First-principles data

## h-WO3 in No. 191
WC results
E_form: -2.2 eV atom⁻¹
experimental value: WO3 (monoclinic, P21/c): formation enthalpy -842.7 kJ/mol, or -2.184 eV/atom (298 K)

## Pb2Si3C3Sn2 in No. 160, on the lattice of Ge2Si3C3Sn2
rev-vdW-DF2 results
mean nearest-neighbor separation: 2.131 Å
first-shell ⟨d⟩ at the Pb site: 2.794 Å

## magnesium lutetium sulfide (MgLu2S4) in No. 227, +1.2% biaxial strain in the (001) plane
PBEsol results
mass density: 5.172 g/cm3
mean nearest-neighbor separation: 2.525 Å
shortest Mg–X distance (X in the first shell): 2.475 Å
longest center-to-vertex distance in the Mg coordination polyhedron: 2.475 Å
lattice strain perpendicular to the (001) planes: -1.621 %

## calcium hafnium zirconium oxide (Ca2HfZrO6) in No. 225, on the lattice of Sr2HfZrO6
HSE06 results
theoretical band-gap energy: 5.0 eV

## LiCNS in No. 186
PBEsol results
lowest Γ-point phonon frequency excluding acoustic modes (imaginary reported as negative): 22.98 1/cm
mean high-frequency relative permittivity: 2.591
mean long-wavelength refractive index: 1.610
double refraction (n_e − n_o): 0.345

## cobalt silicide (CoSi) in No. 59
r2SCAN results
total magnetic moment per atom: 0.3 μB/atom

## intermetallic Ti3Mo3Co7 in No. 160
MACE-MPA-0 (machine-learned potential) results
Hill shear modulus: 65.86 GPa
Young's modulus (Voigt–Reuss–Hill average): 176.7 GPa
elastic stiffness c11: 299.6 GPa
elastic stiffness c12: 153.7 GPa
elastic stiffness c13: 127.3 GPa
elastic stiffness c33: 264.1 GPa

## 2H-WSe2, -3% biaxial strain in the (0001) plane
PBE+D3(BJ) results
remark: without LO-TO splitting
highest optical phonon frequency at Γ: 312 1/cm
experimental value: unstrained WSe2 (P63/mmc): highest zone-centre phonon 310 cm⁻¹ (resonant Raman scattering)

## CsRbAgInF6 in No. 216
PBE results
theoretical minimum direct band gap: 1.858 eV

## cubic ZrB
PW91 results
mean atomic volume: 15 Å³ per atom

## CeCu2SiGe in No. 107, +0.8% biaxial strain in the (100) plane
PBEsol results
maximum local spin moment: 0.299 Bohr magnetons
ΔE vs. the undeformed cell: 1.751 meV atom⁻¹
average in-plane stress (σ_xx + σ_yy)/2 (tensile > 0): 1.861 GPa

## B2 RuAl in No. 221, -1.2% biaxial strain in the (001) plane
r2SCAN results
mean atomic volume: 13 Å³ per atom
experimental value: unstrained RuAl (Pm-3m): volume 13.39 Å³/atom (diffraction)

## LiAsO3 in No. 167, +1% biaxial strain in the (0001) plane
SevenNet-0 (machine-learned potential) results
mean atomic volume: 12 Å³ per atom
experimental value: unstrained LiAsO3 (R-3): volume 9.48 Å³/atom (diffraction)

## zirconium titanium oxide (Zr4TiO10) in No. 71
r2SCAN+D3(BJ)-ATM results
remark: doubtful
electron band mass: 2.16 m0

## Si5Ge3 in No. 215, at 2 GPa
r2SCAN results
theoretical band-gap energy: 0.7 eV

## vacancy-ordered double perovskite Rb2SnCl6, +3% uniaxial strain along [110]
HSE06 results
theoretical minimum direct band gap: 3.834 eV
experimental value: unstrained Rb2SnCl6 (Fm-3m): optical gap 4.42 eV (powder, diffuse reflectance)